Computed values

SevenNet-l3i5 (machine-learned potential) predicts that HfZr3S8 (space group I-42m, #121) has a cell volume per atom of 21.2 A^3/atom.
DFT (PBE) gives Fe3HgC (space group Pm-3m, #221) a cell volume per atom of 12.1 A^3/atom.
r2SCAN meta-GGA gives β-CuPd a cell volume per atom of 13.3 A^3/atom. In the lab, it shows a volume of 13.34 Å³/atom (diffraction).
vdW-DF-C09 gives Ba3Al2Sn2 (space group Immm, #71) a cell volume per atom of 34.6 A^3/atom. Measurements on Ba3Al2Sn2 (Immm) find a volume of 35.41 Å³/atom (diffraction).
Stillinger-Weber (force field) predicts that CdTe has a cell volume per atom of 34.0 A^3/atom. Measurements on CdTe (F-43m) find a volume of 34.01 Å³/atom (diffraction).
DFT (PBEsol) gives BaPbTi2O6 (space group Amm2, #38) (at 3 GPa) a cell volume per atom of 12.3 A^3/atom.
MACE-MPA-0 (machine-learned potential) gives SnGeO4 (space group Cmmm, #65) a cell volume per atom of 11.1 A^3/atom.
DFT (PBE) predicts that Y4Pd4AlBi (space group P4/m) (-3% uniaxial strain along [100]) has a cell volume per atom of 22.2 A^3/atom.
DFT (PBEsol) predicts that CuGaSiO4 (space group I212121) (at 3 GPa) has a cell volume per atom of 11.0 A^3/atom.
DFT-LDA gives Pb2BiTaO6 (space group I4/m, #87) a cell volume per atom of 14.5 A^3/atom.
DFT (PBE) predicts that SrHfCu2Sb4 (space group P4mm, #99) has a cell volume per atom of 23.6 A^3/atom.
DFT (PBEsol) predicts that In3Ga2AlAs6 (space group P-4m2, #115) (+3.6% uniaxial strain along [100]) has a cell volume per atom of 25.8 A^3/atom.
PET-OMat-S (machine-learned potential) gives Fe3Co2Ni (space group P-3m1, #164) a cell volume per atom of 11.5 A^3/atom.
PET-OMat-S+D3(BJ) (machine-learned potential) predicts that InAlO3 (space group P63/mmc, #194) has a cell volume per atom of 11.1 A^3/atom.
PET-OMat-S (machine-learned potential) predicts that Ge3Si (space group P-4m2, #115) has a cell volume per atom of 22.9 A^3/atom.
DFT (PBEsol) gives scrutinyite-type SnO2 a cell volume per atom of 12.0 A^3/atom. Experiment gives SnO2 (P42/mnm) a volume of 11.92 Å³/atom (diffraction).
DFT (PBE) predicts that LaScAl2O6 (space group R32, #155) has a cell volume per atom of 10.5 A^3/atom.
DFT (PBEsol) predicts that Sr2HfTiO6 (space group P4/mmm, #123) (+4.5% biaxial strain in the (110) plane) has a cell volume per atom of 13.7 A^3/atom.
WC predicts that hexagonal YSi2 has a cell volume per atom of 18.7 A^3/atom. Experimentally, it has a volume of 17.71 Å³/atom (diffraction).
rev-vdW-DF2 predicts that MoReS2Te2 (space group P-6m2, #187) has a cell volume per atom of 22.0 A^3/atom.
rev-vdW-DF2 predicts that NbPtS2Se2 (space group P3m1) has a cell volume per atom of 20.5 A^3/atom.
rev-vdW-DF2 predicts that rock-salt VC (space group Fm-3m) (-2% biaxial strain in the (001) plane) has a cell volume per atom of 8.6 A^3/atom. In experiments on unstrained VC (Fm-3m), the volume is 9.14 Å³/atom (diffraction).
MACE-MPA-0 (machine-learned potential) predicts that 6H-SiC (space group P63mc, #186) (started as P63mc (form 1)) has a cell volume per atom of 10.6 A^3/atom. Experiment gives it a volume of 10.36 Å³/atom (6-layer polytype, diffraction).
DFT (PBE) predicts that TbIrSi2 (space group Immm, #71) (-1% uniaxial strain along [100]) has a cell volume per atom of 17.8 A^3/atom.
DFT (PBE) gives Ti4InAlO2 (space group P-6m2, #187) a cell volume per atom of 13.8 A^3/atom.
r2SCAN meta-GGA predicts that Bi2RuFeO6 (space group R3, #146) (-0.8% uniaxial strain along [0001]) has a cell volume per atom of 12.5 A^3/atom.
SevenNet-0+D3(BJ) (machine-learned potential) predicts that KLaSn2O6 (space group P4/mmm) has a cell volume per atom of 13.6 A^3/atom.
WC predicts that NiSn3P4 (space group I-42m, #121) (at 4 GPa) has a cell volume per atom of 21.9 A^3/atom.
vdW-DF-cx gives NbMoSe2Te2 (space group P-6m2) a cell volume per atom of 23.3 A^3/atom.
rigid-ion Morse (force field) predicts that TiGe2O6 (space group C222, #21) (at 5 GPa) has a cell volume per atom of 17.0 A^3/atom.
PET-MAD-S 1.6 (machine-learned potential) predicts that In4GaAlP6 (space group Pm, #6) (+3% uniaxial strain along [100]) has a cell volume per atom of 24.2 A^3/atom.
PBE+D3(BJ) predicts that In2O (space group Pn-3m, #224) (at 2 GPa) has a cell volume per atom of 21.0 A^3/atom.